Calculated properties

## Sr-Cd-Zn-Ag compound SrCd₆ZnAg₃ (space group Amm2)
PET-OMAD-S (machine-learned potential) results
volume: 21 Å³/atom

## IrSnSe₄ (iridium tin selenide) (space group P2/m)
DFT (LDA) results
remark: doubtful: it includes the strain energy of another functional's geometry
energy of formation: -0.3 eV/atom

## Ba₂FeZnN (barium iron zinc nitride) (space group P4/mmm)
DFT-HSE06 results
remark: not the ground state; doubtful; without LO-TO splitting
top optical phonon: 661 cm-1

## Co-Pd-Ni compound CoPd₃Ni (space group Cm), on the lattice of Pd3RhNi
DFT-PBEsol results
mean distance to the nearest neighbour: 2.634 Å
mean distance from the Co site to its 12 nearest neighbours: 2.672 Å

## potassium hexaboride (space group Pm-3m)
rSCAN results
density of states within about 0.2 eV of the Fermi level: 0.190 states/eV per atom

## Ag-Fe-Rh-Al compound AgFeRh₄Al₂ (space group P4/mmm)
DFT (LDA) results
net moment: 0.5 μB/atom

## CrTa4NbSi6 (space group P2/m)
MS1 results
net moment: 0.2 μB/atom

## tantalum digermanide (space group I4/mmm)
HISS results
volume: 16 Å³/atom
observed: TaGe2 (P6222): volume = 15.79 Å³/atom (diffraction)

## Sn₃S (tin sulfide) (space group Pmm2), +2% biaxial strain in the (001) plane
MVS results
remark: doubtful: the k-mesh, or the interpolation on it, may be too coarse
density of states within about 0.2 eV of the Fermi level: 0.319 states/eV per atom
mean Fermi velocity: 8.242 10⁵ m/s

## ScBi₃Ru₂O₉ (scandium bismuth ruthenium oxide) (space group C2/m), at 20 GPa
DFT-r2SCAN results
remark: doubtful
shortest distance from Bi to its first shell of neighbours: 2.337 Å

## Ti-V-Au compound Ti₂VAu (space group Ama2)
PET-OMat-S (machine-learned potential) results
lowest optical phonon at the zone centre (negative if imaginary): 93.84 cm⁻¹

## ScTiCo2 (space group P4/mmm)
r2SCAN+SOC results
net moment: 0.3 μB/atom

## Mg2Cd3S5 (space group I-4m2)
CHGNet 0.3.0 (machine-learned potential) results
bulk modulus: 50 GPa

## HfVCSi (space group R3m)
DFT-PBEsol results
energy of formation: -0.6 eV/atom

## WMo₃VC₅ (tungsten molybdenum vanadium carbide) (space group Amm2), +2% uniaxial strain along [001]
DFT-r2SCAN results
density of states within about 0.2 eV of the Fermi level: 0.363 states/eV per atom
energy relative to the unstrained cell: 6.209 meV/atom
uniaxial stress, positive in tension: 10.05 GPa

## C6H2F4O2 (space group P21/c), +2% biaxial strain in the (010) plane
r2SCAN+D3(BJ) results
remark: doubtful
hole mass (harmonic mean over directions): 8.147 m_e

## CsKNa2Cd4P4 (space group I4mm)
DFT-HSE06 results
theoretical smallest direct gap: 0.825 eV

## Fe-Pt-Pd compound Fe₃Pt₂Pd (space group Imma), no spin
DFT-r2SCAN results
volume: 13 Å³/atom

## Pt₃PdTe₈ (platinum palladium telluride) (space group R-3m)
DFT (LDA) results
density of states within about 0.4 eV of the Fermi level: 0.379 states/eV per atom

## SC16 gallium monoarsenide (space group Pa-3), +2.4% biaxial strain in the (001) plane, other dimensions held
DFT-HSE06 results
energy relative to the unstrained cell: 11.80 meV/atom
mean in-plane stress, positive in tension: 3.579 GPa

## orthorhombic stannous selenide (space group Pnma), +3.6% shear strain between [100] and [010]
DFT-HSE06 results
onset of strong absorption (10 per μm): 1.767 eV
reflectance at 589 nm: 46.25 %
refractive index at 589 nm: 4.975
extinction coefficient at 589 nm: 1.152
refractive index at 193 nm: 1.226
extinction coefficient at 193 nm: 2.467
observed: unstrained SnSe (orthorhombic distorted rock salt, Pnma): refractive index = 3.9 (300 K)

## Ta5Al2C3 (space group R-3m)
SevenNet-l3i5 (machine-learned potential) results
shear modulus (Hill average): 77.24 GPa
Young's modulus (Hill average): 204.6 GPa
elastic constant C11: 290.0 GPa
elastic constant C12: 138.3 GPa
elastic constant C13: 149.7 GPa
elastic constant C33: 291.3 GPa

## BaCuPSe₄ (space group I-4)
DFT-HSE06 results
theoretical smallest direct gap: 2.544 eV
hole mass (harmonic mean over directions): 0.903 m_e

## TlInO₂ (thallium indium oxide) (space group Ima2)
MACE-MPA-0 (machine-learned potential) results
volume: 20 Å³/atom

## NaNCO (space group R3m)
DFT-PBEsol results
lattice constant a: 3.608 Å
lattice constant c: 15.10 Å
density: 1.902 g/cm³
mean distance to the nearest neighbour: 1.511 Å
shortest distance from Na to its first shell of neighbours: 2.433 Å
longest distance from Na to its first shell of neighbours: 2.486 Å
observed: a = 3.576, c = 15.1 Å, density = 1.937 g/cm³ (F5_1 type)

## Mn₃IrRhSe₈ (manganese iridium rhodium selenide) (space group Cm), at 2 GPa
DFT-r2SCAN results
remark: not the ground state
density of states within about 0.4 eV of the Fermi level: 0.338 states/eV per atom
spin polarisation near the Fermi level: 56.52 %
largest spin moment on one atom: 4.103 μB

## Y5ScNi2Zn4 (space group C2/m)
DFT-HSE06 results
volume: 21 Å³/atom

## Pb₄Zn₂Se₅Te (space group P3m1)
PBE0 results
theoretical band gap: 1.7 eV

## SrIn4Ge3 (space group P4/mmm)
SevenNet-0 (machine-learned potential) results
remark: without LO-TO splitting
top optical phonon: 165 cm-1

## C4H20Cl6Ir2O6 (space group P-1), +0.8% biaxial strain in the (001) plane
r2SCANh results
theoretical smallest direct gap: 3.439 eV

## Cu-Ni-Sn compound Cu₂Ni₃Sn₂ (space group C2/m), +1.5% biaxial strain in the (001) plane
DFT-r2SCAN results
longest distance from Sn to its first shell of neighbours: 2.593 Å
strain normal to the (001) plane: -1.478 %

## In₃GaAs₂Sb₂ (space group Pmm2)
DFT (LDA) results
remark: doubtful: it includes the strain energy of another functional's geometry
energy of formation: -0.1 eV/atom